DFT results

Pb$_2$CdSeTe$_2$ (space group C2/m) was studied in PET-OMat-S (machine-learned potential), where its G$_H$ equals 14.96 GPa, its Hill-averaged Young's modulus equals 38.32 GPa, its Hill-averaged Poisson ratio equals 0.281, its polycrystalline longitudinal elastic wave velocity v$_l$ equals 2.567 km/s, its S-wave velocity of the polycrystalline material equals 1.416 km/s and its Debye temperature from elastic constants equals 148.1 K.

Within SevenNet-0 (machine-learned potential), V$_6$ZnHgN (space group I4/mmm) is found to have a G$_H$ of 41.58 GPa, a Hill-averaged Young's modulus of 115.0 GPa, a maximum zone-centre vibrational frequency of the computational cell of 512.2 cm⁻¹, an energy of mixing ΔE$_{mix}$ (reference states: V$_6$Zn$_2$N and V$_6$Hg$_2$N, both in space group P4/mmm) of -7.829 meV/atom, a Hill-averaged Poisson ratio of 0.384 and a polycrystalline longitudinal elastic wave velocity v$_l$ of 5.221 km/s.

BeSiAs2 (space group Pmn21) was studied in SevenNet-0 (machine-learned potential), where its G$_H$ equals 20.99 GPa, its Hill-averaged Young's modulus equals 56.88 GPa, its maximum zone-centre vibrational frequency of the computational cell equals 449.3 cm⁻¹, its Hill-averaged Poisson ratio equals 0.355, its polycrystalline longitudinal elastic wave velocity v$_l$ equals 4.818 km/s and its S-wave velocity of the polycrystalline material equals 2.283 km/s.

Within DFT (PBEsol), ZnN$_6$ (space group C2) is found to have a G$_H$ of 7.42 GPa, a Hill-averaged Young's modulus of 19.40 GPa and a Hill-averaged Poisson ratio of 0.307.

KRbLi$_2$Te$_2$ (space group P4mm) was studied in r2SCAN meta-GGA, where its G$_H$ equals 11.63 GPa, its Hill-averaged Young's modulus equals 29.20 GPa, its energy of mixing ΔE$_{mix}$ (reference states: RbLiTe and KLiTe, both in space group P4/nmm) equals 3.734 meV/atom, its Hill-averaged Poisson ratio equals 0.256, its polycrystalline longitudinal elastic wave velocity v$_l$ equals 3.196 km/s and its S-wave velocity of the polycrystalline material equals 1.831 km/s.

NiAs-type MgTe (space group P6$_3$/mmc) was studied in MACE-MPA-0 (machine-learned potential), where its G$_H$ equals 22.31 GPa, its Hill-averaged Young's modulus equals 58.01 GPa, its elastic stiffness constant C$_{11}$ equals 78.25 GPa, its elastic stiffness constant C$_{12}$ equals 34.84 GPa, its elastic stiffness constant C$_{13}$ equals 27.76 GPa and its elastic stiffness constant C$_{33}$ equals 100.0 GPa.

CdCoO$_2$ (space group P4/mmm) was studied in PET-OMat-S (machine-learned potential), where its G$_H$ equals 50.12 GPa, its Hill-averaged Young's modulus equals 134.6 GPa, its energy of mixing ΔE$_{mix}$ (reference states: CdO and CoO, both in space group Fm-3m) equals 131.8 meV/atom, its Hill-averaged Poisson ratio equals 0.343, its polycrystalline longitudinal elastic wave velocity v$_l$ equals 5.466 km/s and its S-wave velocity of the polycrystalline material equals 2.672 km/s.

Within MACE-MPA-0 (machine-learned potential), Hf5NbRh4 (space group P4/mmm) is found to have a G$_H$ of 44.30 GPa, a Hill-averaged Young's modulus of 121.9 GPa, an elastic stiffness constant C$_{11}$ of 223.1 GPa, an elastic stiffness constant C$_{12}$ of 150.6 GPa, an elastic stiffness constant C$_{13}$ of 133.8 GPa and an elastic stiffness constant C$_{33}$ of 198.0 GPa.

Sr$_2$PdAuIn$_4$ (space group Amm2) was studied in MACE-MPA-0 (machine-learned potential), where its G$_H$ equals 19.47 GPa, its Hill-averaged Young's modulus equals 50.77 GPa, its Hill-averaged Poisson ratio equals 0.304, its polycrystalline longitudinal elastic wave velocity v$_l$ equals 3.030 km/s, its S-wave velocity of the polycrystalline material equals 1.607 km/s and its Debye temperature from elastic constants equals 180.9 K.

Within PET-OMat-S (machine-learned potential), Ni$_3$AgAl$_2$ (space group P4/mmm) is found to have a G$_H$ of 50.95 GPa, a Hill-averaged Young's modulus of 136.6 GPa, an elastic stiffness constant C$_{11}$ of 177.8 GPa, an elastic stiffness constant C$_{12}$ of 122.9 GPa, an elastic stiffness constant C$_{13}$ of 131.6 GPa and an elastic stiffness constant C$_{33}$ of 161.8 GPa.

Within MACE-MPA-0 (machine-learned potential), Y2CoZn (space group Fm-3m) is found to have a G$_H$ of 32.56 GPa, a Hill-averaged Young's modulus of 85.21 GPa, an elastic stiffness constant C$_{11}$ of 118.3 GPa, an elastic stiffness constant C$_{12}$ of 52.12 GPa, an elastic stiffness constant C$_{44}$ of 32.22 GPa and a Hill-averaged Poisson ratio of 0.308.

Within PET-OMat-S (machine-learned potential), FeCo$_4$Ni$_4$ (space group I4/mmm) is found to have a G$_H$ of 86.36 GPa, a Hill-averaged Young's modulus of 223.7 GPa, an elastic stiffness constant C$_{11}$ of 332.7 GPa, an elastic stiffness constant C$_{12}$ of 64.69 GPa, an elastic stiffness constant C$_{13}$ of 150.9 GPa and an elastic stiffness constant C$_{33}$ of 237.9 GPa.

Within EAM (force field), Co$_2$Al$_3$ (space group R-3m) (remark: doubtful: it relaxed to a cell whose proportions differ from the given one's by over 8%) is found to have a G$_H$ of 43.46 GPa, a Hill-averaged Young's modulus of 112.6 GPa, an elastic stiffness constant C$_{11}$ of 155.1 GPa, an elastic stiffness constant C$_{12}$ of 63.33 GPa, an elastic stiffness constant C$_{13}$ of 55.21 GPa and an elastic stiffness constant C$_{33}$ of 170.8 GPa.

CsRb$_2$Ag$_3$Bi$_2$ (space group R-3m) was studied in HSE06 hybrid DFT, where its G$_H$ equals 7.96 GPa, its Hill-averaged Young's modulus equals 20.42 GPa, its elastic stiffness constant C$_{11}$ equals 26.11 GPa, its elastic stiffness constant C$_{12}$ equals 9.12 GPa, its elastic stiffness constant C$_{13}$ equals 10.66 GPa and its elastic stiffness constant C$_{33}$ equals 28.01 GPa.

CaPtGa (space group P-6m2) was studied in PET-MAD-S 1.6 (machine-learned potential), where its G$_H$ equals 24.66 GPa, its Hill-averaged Young's modulus equals 66.20 GPa, its elastic stiffness constant C$_{11}$ equals 145.9 GPa, its elastic stiffness constant C$_{12}$ equals 105.9 GPa, its elastic stiffness constant C$_{13}$ equals 41.57 GPa and its elastic stiffness constant C$_{33}$ equals 62.54 GPa.

Within PET-OMat-S (machine-learned potential), InAl$_4$AsSb$_3$P (space group Cm) is found to have a G$_H$ of 30.09 GPa, a Hill-averaged Young's modulus of 75.96 GPa, a maximum zone-centre vibrational frequency of the computational cell of 391.0 cm⁻¹, an energy of mixing ΔE$_{mix}$ (reference states: InAl$_4$AsSb$_4$ and InAl$_4$AsP$_4$, both in space group Imm2) of 27.37 meV/atom, a Hill-averaged Poisson ratio of 0.262 and an empirical Vickers hardness estimate of 4.543 GPa.

Within PET-OMAD-S+D3(BJ) (machine-learned potential), In$_5$NP$_3$As (space group Cm) is found to have a G$_H$ of 31.06 GPa, a Hill-averaged Young's modulus of 81.87 GPa, a Hill-averaged Poisson ratio of 0.318, an empirical Vickers hardness estimate of 4.690 GPa, a polycrystalline longitudinal elastic wave velocity v$_l$ of 4.608 km/s and a S-wave velocity of the polycrystalline material of 2.381 km/s.

HfTa$_4$Nb$_5$ (space group P4/mmm) was studied in PET-OMat-S (machine-learned potential), where its G$_H$ equals 19.28 GPa, its Hill-averaged Young's modulus equals 55.56 GPa, its elastic stiffness constant C$_{11}$ equals 202.6 GPa, its elastic stiffness constant C$_{12}$ equals 134.3 GPa, its elastic stiffness constant C$_{13}$ equals 135.0 GPa and its elastic stiffness constant C$_{33}$ equals 204.5 GPa.

Within PET-OMat-S (machine-learned potential), Y2ZnSi (space group C2/m) is found to have a G$_H$ of 27.67 GPa, a Hill-averaged Young's modulus of 73.31 GPa, a Hill-averaged Poisson ratio of 0.325, a polycrystalline longitudinal elastic wave velocity v$_l$ of 4.559 km/s, a S-wave velocity of the polycrystalline material of 2.323 km/s and a Debye temperature from elastic constants of 276.7 K.

Within DFT (PBEsol), FrRbK$_2$Br$_2$Cl$_2$ (space group P2/m) is found to have a G$_H$ of 7.40 GPa, a Hill-averaged Young's modulus of 19.09 GPa, a maximum zone-centre vibrational frequency of the computational cell of 139.0 cm⁻¹, an energy of mixing ΔE$_{mix}$ (reference states: FrRbK$_2$Cl$_4$ and FrRbK$_2$Br$_4$, both in space group P2/m) of 4.781 meV/atom, a Hill-averaged Poisson ratio of 0.289 and a polycrystalline longitudinal elastic wave velocity v$_l$ of 2.697 km/s.

YSeS (space group P1) was studied in r2SCAN meta-GGA, where its G$_H$ equals 28.64 GPa, its Hill-averaged Young's modulus equals 75.40 GPa, its energy of mixing ΔE$_{mix}$ (reference states: YS$_2$ and YSe$_2$, both in space group C2/m) equals 22.69 meV/atom, its Hill-averaged Poisson ratio equals 0.316, its polycrystalline longitudinal elastic wave velocity v$_l$ equals 4.888 km/s and its S-wave velocity of the polycrystalline material equals 2.533 km/s.

Within MACE-MPA-0 (machine-learned potential), Ni$_3$Cu$_7$ (space group C2/m) is found to have a G$_H$ of 56.08 GPa, a Hill-averaged Young's modulus of 148.7 GPa, a Hill-averaged Poisson ratio of 0.326, a polycrystalline longitudinal elastic wave velocity v$_l$ of 4.954 km/s, a S-wave velocity of the polycrystalline material of 2.517 km/s and a Debye temperature from elastic constants of 370.5 K.

Within PET-MAD-S 1.6+D3(BJ) (machine-learned potential), RhSbS$_3$ (space group P2$_1$/m) is found to have a G$_H$ of 25.21 GPa, a Hill-averaged Young's modulus of 64.12 GPa and a Hill-averaged Poisson ratio of 0.272.

LaY2PS2 (space group P1) was studied in PET-MAD-S 1.6 (machine-learned potential), where its G$_H$ equals 46.16 GPa, its Hill-averaged Young's modulus equals 115.6 GPa, its maximum zone-centre vibrational frequency of the computational cell equals 297.6 cm⁻¹, its energy of mixing ΔE$_{mix}$ (reference states: Y$_3$PS$_2$ and La$_3$PS$_2$, both in space group C2/m) equals 26.70 meV/atom, its Hill-averaged Poisson ratio equals 0.252 and its polycrystalline longitudinal elastic wave velocity v$_l$ equals 5.336 km/s.

Within PET-OMAD-S (machine-learned potential), Ag$_2$CuInS$_4$ (space group I-4) is found to have a G$_H$ of 10.46 GPa, a Hill-averaged Young's modulus of 29.94 GPa, an elastic stiffness constant C$_{11}$ of 80.71 GPa, an elastic stiffness constant C$_{12}$ of 71.29 GPa, an elastic stiffness constant C$_{13}$ of 68.17 GPa and an elastic stiffness constant C$_{33}$ of 73.93 GPa.

Ca$_4$ZnCdN$_4$ (space group Cmmm) was studied in PET-OMAD-S (machine-learned potential), where its G$_H$ equals 40.45 GPa, its Hill-averaged Young's modulus equals 104.2 GPa, its maximum zone-centre vibrational frequency of the computational cell equals 637.2 cm⁻¹, its energy of mixing ΔE$_{mix}$ (reference states: Ca$_2$ZnN$_2$ and Ca$_2$CdN$_2$, both in space group I4/mmm) equals 6.695 meV/atom, its Hill-averaged Poisson ratio equals 0.288 and its polycrystalline longitudinal elastic wave velocity v$_l$ equals 5.795 km/s.

Within PET-OMAD-S+D3(BJ) (machine-learned potential), wurtzite HgSe is found to have a G$_H$ of 10.51 GPa, a Hill-averaged Young's modulus of 29.63 GPa, an elastic stiffness constant C$_{11}$ of 68.81 GPa, an elastic stiffness constant C$_{12}$ of 52.68 GPa, an elastic stiffness constant C$_{13}$ of 42.31 GPa and an elastic stiffness constant C$_{33}$ of 84.55 GPa. Experiment gives HgSe (F-43m) a shear modulus of 14.8 GPa (isotropic average of measured elastic constants).

Within PET-OMat-S (machine-learned potential), Al$_6$P$_5$As (space group C222) is found to have a G$_H$ of 45.68 GPa, a Hill-averaged Young's modulus of 115.1 GPa, a Hill-averaged Poisson ratio of 0.260 and an empirical Vickers hardness estimate of 6.897 GPa.

Mn4AlC2As (space group P-6m2) was studied in MACE-MPA-0 (machine-learned potential), where its G$_H$ equals 61.36 GPa, its Hill-averaged Young's modulus equals 149.2 GPa, its elastic stiffness constant C$_{11}$ equals 172.5 GPa, its elastic stiffness constant C$_{12}$ equals 32.91 GPa, its elastic stiffness constant C$_{13}$ equals 41.82 GPa and its elastic stiffness constant C$_{33}$ equals 216.2 GPa.

Ba$_2$Sn$_2$S$_3$O$_3$ (space group Fmmm) was studied in SevenNet-l3i5 (machine-learned potential), where its G$_H$ equals 42.88 GPa, its Hill-averaged Young's modulus equals 108.5 GPa, its maximum zone-centre vibrational frequency of the computational cell equals 488.1 cm⁻¹, its Hill-averaged Poisson ratio equals 0.265, its polycrystalline longitudinal elastic wave velocity v$_l$ equals 4.996 km/s and its S-wave velocity of the polycrystalline material equals 2.825 km/s.

Pd$_2$Ni (space group I4/mmm) was studied in MACE-MPA-0 (machine-learned potential), where its G$_H$ equals 65.15 GPa, its Hill-averaged Young's modulus equals 173.1 GPa, its elastic stiffness constant C$_{11}$ equals 259.3 GPa, its elastic stiffness constant C$_{12}$ equals 89.93 GPa, its elastic stiffness constant C$_{13}$ equals 149.5 GPa and its elastic stiffness constant C$_{33}$ equals 222.2 GPa.

Within MACE-MPA-0+D3(BJ) (machine-learned potential), InAl$_4$PSb$_4$ (space group I-4) is found to have a G$_H$ of 25.45 GPa, a Hill-averaged Young's modulus of 66.80 GPa, an elastic stiffness constant C$_{11}$ of 87.94 GPa, an elastic stiffness constant C$_{12}$ of 42.95 GPa, an elastic stiffness constant C$_{13}$ of 48.55 GPa and an elastic stiffness constant C$_{33}$ of 78.19 GPa.